We ran DFT-r2SCAN on KNpGeO₅ (space group C2/c) and found that its volume is 16 Å³ per atom.
We ran r2SCAN+rVV10 on CsLaIn2Cl6 (space group R3) and found that its volume is 34 Å³ per atom.
When melilite-type SrGdAl₃O₇ (space group Cmm2) is calculated with DFT-r2SCAN, the volume is 13 Å³ per atom.
When RbCuPuTeSe₂ (space group P2₁/m) is calculated with r2SCAN+rVV10, the volume is 30 Å³ per atom.
When Zr3Ti2Pt3 (space group P63/mcm) is calculated with DFT-r2SCAN, the volume is 18 Å³ per atom.
We ran DFT-r2SCAN on Heusler ScPd2Sn (space group Fm-3m) and found that its volume is 17 Å³ per atom. In the lab, it shows a volume of 17.19 Å³/atom (diffraction).
When TiMnPt₂ (space group P4/mmm) is calculated with DFT-r2SCAN, the volume is 15 Å³ per atom.
We ran DFT-r2SCAN on Sc5NbGa6 (space group C2/m) and found that its volume is 18 Å³ per atom.
We ran DFT-r2SCAN on Hf₄MnRu₅ (space group P4/mmm) and found that its volume is 16 Å³ per atom.
We ran DFT-r2SCAN on Pt₃ZnSi₅ (space group C2/c) and found that its volume is 16 Å³ per atom.
When GaCmO₃ (space group Pnma) is calculated with DFT-r2SCAN, the volume is 12 Å³ per atom.
We ran DFT-r2SCAN on Li4B9S9 (space group P-1) and found that its volume is 18 Å³ per atom.